Computed values

Compound & Symmetry & System & Method & Remark & Result & measured \\
\hline
AgAl & P$\bar{6}$m2 & +1.6% uniaxial deformation along [0001] & PBEsol & - & calculated VBM–CBM gap 0.00 eV & - \\
AgAu$_4$Pd & P$\bar{6}$m2 & under 12 GPa & PBE & - & average volume per atom 16.5 Å^3/atom & - \\
ordered Sn$_{0.5}$Ge$_{0.5}$S$_2$ & I$\bar{4}$ & - & PBE0@PBE & - & calculated minimum direct band gap 3.772 eV & - \\
ordered Al$_{0.5}$Ga$_{0.5}$Sb$_{0.5}$As$_{0.5}$ & Pmm2 & - & MACE-MPA-0 (machine-learned potential) & - & lowest zone-centre optic mode frequency (negative when imaginary) 70.14 cm-1 & - \\
rhombohedral LaNiO$_3$ & - & - & RPBE & - & calculated VBM–CBM gap 0.00 eV & band gap 0 eV (a metal, no gap) \\
TaW$_6$ & I4/mmm & (001) plane strained biaxially by +1.5%, remaining dimensions unchanged & WC & doubtful & density of electronic states g(E) within roughly 0.2 eV on either side of the Fermi level 0.361 states/eV per atom & - \\
ordered Sn$_{0.5}$Si$_{0.5}$O$_2$ & Pnc2 & - & rigid-ion Morse (force field) & doubtful: it relaxed to a cell whose proportions differ from the given one's by over 8% & modulus of rigidity (Hill average) 106.7 GPa; aggregate Young's modulus Y (VRH) 266.2 GPa; Hill-averaged Poisson ratio 0.247; v$_L$ (polycrystal) 7.572 km s⁻¹; polycrystalline shear wave velocity 4.387 km s⁻¹; Θ$_D$ (elastic) 661.6 K & - \\
NaGaP$_2$S$_7$ & C2 & - & PBEsol & - & conduction-band effective mass 1.40 m₀ & - \\
CaHfPd$_4$P$_4$ & C2/m & - & MACE-MPA-0 (machine-learned potential) & - & formation energy per atom -0.72 eV/atom & - \\
ordered In$_{0.5}$Al$_{1.5}$O$_3$ & R3 & biaxially strained by -0.75% in the (10$\bar{1}$0) plane & PBE & doubtful & harmonic mean of the directional hole effective masses 2.078 m₀ & - \\
Na$_2$ZnO$_2$ & P2$_1$/c & - & LDA & - & calculated VBM–CBM gap 1.34 eV & - \\
Cd$_2$Ag$_3$In$_3$ & P$\bar{6}$m2 & - & PET-MAD-S 1.6 (machine-learned potential) & - & lowest zone-centre optic mode frequency (negative when imaginary) 37.26 cm-1 & - \\
BaPd$_2$CTe & P4mm & biaxially strained by -1% in the (001) plane & PBEsol & - & unit-cell parameter a 3.872 angstrom; c 6.813 angstrom; mass density 7.961 g/cc; mean distance to the closest neighbouring atom 2.497 angstrom; shortest Pd nearest-neighbour distance 2.141 angstrom; longest Pd–neighbour distance in the first coordination sphere 2.141 angstrom & - \\
LaScF6 & P2/m & - & SCAN & doubtful & conduction-band effective mass 4.03 m₀ & - \\
ZnIn$_2$O$_4$ (zinc indate) & I4/mmm & keeping the ZnLa$_2$O$_4$ lattice & r2SCAN & - & density of electronic states g(E) within roughly 0.2 eV on either side of the Fermi level 0.101 states/eV per atom & - \\
CuMnO$_2$ & P$\bar{1}$ & under 5 GPa & HSE06 & - & total magnetic moment per atom 0.00 μB per atom & - \\